In the lab, ZnCO3 (R-3c) shows a highest zone-centre phonon of 1408 cm⁻¹ (powder, Raman). With DFT-PBEsol, we obtain for smithsonite (ZnCO3) [R-3c] (remark: without LO-TO splitting) a highest optical phonon frequency at Γ of 1404 1/cm.
Calculations on cubic sodium tetraselenoantimonate (+1.5% (001) biaxial strain) with DFT-PBEsol (remark: without LO-TO splitting) yield a highest optical phonon frequency at Γ of 247 1/cm.
With DFT-PBEsol, we obtain for AsAlNP [Pmm2] (remark: without LO-TO splitting) a highest optical phonon frequency at Γ of 691 1/cm.
Calculations on PdAuInGe [P3m1] with SevenNet-0 (machine-learned potential) (remark: doubtful: it relaxed to a cell whose proportions differ from the given one's by over 8%; without LO-TO splitting) yield a highest optical phonon frequency at Γ of 164 1/cm.
With DFT-PBEsol, we obtain for TaWMoC2 [R3m] (remark: without LO-TO splitting) a highest optical phonon frequency at Γ of 666 1/cm.
Calculations on NaCl-type lanthanum monoantimonide with DFT-PBE (remark: without LO-TO splitting) yield a highest optical phonon frequency at Γ of 118 1/cm.
With DFT-PBEsol, we obtain for InSc2N3 [P-3m1] (remark: without LO-TO splitting) a highest optical phonon frequency at Γ of 615 1/cm.
Calculations on AgIrW2 [Pmm2] with DFT-PBEsol (remark: without LO-TO splitting) yield a highest optical phonon frequency at Γ of 224 1/cm.
Experiment gives Ge0.25Si0.75 (diamond-type random alloy, Fd-3m) a highest zone-centre phonon of 502 cm⁻¹ (film, 300 K, Raman scattering). With PET-OMAD-S (machine-learned potential), we obtain for ordered Ge0.25Si0.75 [P3m1] (remark: without LO-TO splitting) a highest optical phonon frequency at Γ of 484 1/cm.
With DFT-PBEsol, we obtain for NbWC [P4/nmm] (remark: without LO-TO splitting) a highest optical phonon frequency at Γ of 717 1/cm.
Calculations on RuRh [P-3m1] with PET-OMAD-S (machine-learned potential) (remark: without LO-TO splitting) yield a highest optical phonon frequency at Γ of 265 1/cm.
Calculations on IrZrSi3 [I4mm] with DFT-PBE (remark: without LO-TO splitting) yield a highest optical phonon frequency at Γ of 464 1/cm.
With DFT-PBEsol, we obtain for Sn2CuAg [P-3m1] (remark: without LO-TO splitting) a highest optical phonon frequency at Γ of 204 1/cm.
In the lab, Li2S (Fm-3m) shows a highest zone-centre phonon of 373 cm⁻¹ (powder, Raman spectroscopy). With PET-OMAD-S (machine-learned potential), we obtain for antifluorite dilithium sulfide [Fm-3m] (remark: without LO-TO splitting) a highest optical phonon frequency at Γ of 379 1/cm.
With DFT-PBEsol, we obtain for CaMgO2 [R-3m] (remark: without LO-TO splitting) a highest optical phonon frequency at Γ of 511 1/cm.
Calculations on AlIr2Ta [P4/mmm] with MACE-MPA-0 (machine-learned potential) (remark: without LO-TO splitting) yield a highest optical phonon frequency at Γ of 308 1/cm.
Experimentally, GaN (F-43m) has a highest zone-centre phonon of 552 cm⁻¹. Calculations on zinc-blende GaN [F-43m] with DFT-PBEsol (remark: without LO-TO splitting) yield a highest optical phonon frequency at Γ of 534 1/cm.
In the lab, CaF2 (fluorite, Fm-3m) at ambient pressure shows a highest zone-centre phonon of 323 cm⁻¹ (single crystal, 300 K, Raman spectroscopy). Calculations on fluorite calcium difluoride (pressure: 4 GPa) with DFT-PBEsol (remark: without LO-TO splitting) yield a highest optical phonon frequency at Γ of 342 1/cm.
When FeS2 (Pnnm) at ambient pressure is measured, the highest zone-centre phonon is 455 cm⁻¹ (Raman scattering). Calculations on orthorhombic ferrous disulfide (pressure: 5 GPa) with DFT-PBEsol (remark: without LO-TO splitting) yield a highest optical phonon frequency at Γ of 500 1/cm.
With DFT (LDA), we obtain for marcasite-type osmium diphosphide (remark: without LO-TO splitting) a highest optical phonon frequency at Γ of 543 1/cm.
Calculations on B2 ScIr [Pm-3m] with DFT-PBEsol (remark: without LO-TO splitting) yield a highest optical phonon frequency at Γ of 214 1/cm.
As measured, C (diamond, Fd-3m) at ambient pressure has a highest zone-centre phonon of 1332 cm⁻¹ (single crystal, Raman). With DFT-PBE, we obtain for diamond (carbon) (pressure: 9 GPa) (remark: without LO-TO splitting) a highest optical phonon frequency at Γ of 1319 1/cm.
With PET-OMAD-S (machine-learned potential), we obtain for ordered Nb0.5Ta0.5C [P4/nmm] (remark: without LO-TO splitting) a highest optical phonon frequency at Γ of 622 1/cm.
With DFT-PBEsol, we obtain for CaF2-type platinum dialuminide (remark: without LO-TO splitting) a highest optical phonon frequency at Γ of 299 1/cm.
Calculations on LuBS3 [R-3c] with DFT-PBEsol (remark: without LO-TO splitting) yield a highest optical phonon frequency at Γ of 833 1/cm.
With WC, we obtain for Sr2AsBr [R-3m] (remark: without LO-TO splitting) a highest optical phonon frequency at Γ of 160 1/cm.
Calculations on TaMoCS [P3m1] with DFT-PBEsol (remark: without LO-TO splitting) yield a highest optical phonon frequency at Γ of 586 1/cm.
Calculations on cubic perovskite caesium calcium fluoride [Pm-3m] with DFT-PBE (remark: without LO-TO splitting) yield a highest optical phonon frequency at Γ of 325 1/cm.
Experiment gives ZrC (Fm-3m) a zone-centre TO phonon of 13 THz (zone-centre optical mode, TO and LO not distinguished). With DFT-PBEsol, we obtain for rock salt zirconium(IV) carbide [Fm-3m] (remark: without LO-TO splitting) a highest optical phonon frequency at Γ of 442 1/cm.
With DFT-PBEsol, we obtain for zinc blende beryllium monosulfide (pressure: 3 GPa) (remark: without LO-TO splitting) a highest optical phonon frequency at Γ of 602 1/cm.
With DFT-PBEsol, we obtain for Cu2NbTi [P-6m2] (remark: without LO-TO splitting) a highest optical phonon frequency at Γ of 248 1/cm.
Calculations on ordered AlP0.75As0.25 [R3m] with DFT-PBE (remark: without LO-TO splitting) yield a highest optical phonon frequency at Γ of 452 1/cm.